Crystal  Symmetry  Case  observed  Functional  Remark  Result
TiSiC$_{2}$  P3m1, trigonal  +2% biaxial strain in the (0001) plane, other dimensions held  -  PET-OMat-S (machine-learned potential)  -  lowest optical phonon at the zone centre (negative if imaginary) 195.0 cm⁻¹
Cu$_{3}$AgPt  R3m, rhombohedral  -  -  MACE-MPA-0 (machine-learned potential)  -  shear modulus (Hill average) 50.37 GPa; Young's modulus (Hill average) 134.9 GPa; elastic constant C11 236.6 GPa; elastic constant C12 111.5 GPa; elastic constant C13 87.88 GPa; elastic constant C33 218.5 GPa
Ti4C3N  R-3m  -1.5% biaxial strain in the (0001) plane  -  MACE-MPA-0 (machine-learned potential)  -  energy relative to the unstrained cell 8.657 meV/atom; mean in-plane stress, positive in tension -9.392 GPa
NbInBa$_{2}$O$_{6}$  P4/mmm, tetragonal  -  -  DFT (PBE)  doubtful: it includes the strain energy of another functional's geometry  formation energy -2.71 eV/atom
MgZn3O4  I-42m  -  Mg0.25Zn0.75O (alloy, wurtzite, P63mc): band gap = 3.8 eV (film, 300 K, optical absorption)  PBE0@PBE  -  theoretical band gap 3.84 eV
MoTaC$_{2}$  R$\bar{3}$m, rhombohedral  at 3 GPa  -  DFT (PBE)  -  lattice constant a 3.125 Å; lattice constant c 15.19 Å; density 11.67 g/cm³; mean distance to the nearest neighbour 2.203 Å; shortest distance from C to its first shell of neighbours 2.203 Å; longest distance from C to its first shell of neighbours 2.205 Å
SnGeSiN$_{4}$  Cm, monoclinic  +1% biaxial strain in the (001) plane  -  PET-OMat-S+D3(BJ) (machine-learned potential)  -  energy relative to the unstrained cell 3.573 meV/atom; mean in-plane stress, positive in tension 5.349 GPa
Cu2SSe  P3m1  -  -  PBEsol+SOC  -  density of states within about 0.4 eV of the Fermi level 0.351 states/eV per atom
Na6SbBi  P-6m2  -1% uniaxial strain along [0001]  -  PET-MAD-S 1.6 (machine-learned potential)  without LO-TO splitting  highest zone-center phonon frequency 209 cm-1
Sn$_{6}$S$_{5}$Se  Amm2, orthorhombic  -2% biaxial strain in the (001) plane  -  rev-vdW-DF2  -  longest distance from Sn to its first shell of neighbours 2.937 Å; strain normal to the (001) plane 1.023 %
TaS$_{2}$  -  freestanding sheet  -  HSE06 hybrid DFT  doubtful: this k-mesh is coarse for a metal  work function 5.01 eV
Cd2SSe  P3m1  +1.5% uniaxial strain along [0001], other dimensions held  -  PET-OMAD-S (machine-learned potential)  without LO-TO splitting  highest zone-center phonon frequency 253 cm-1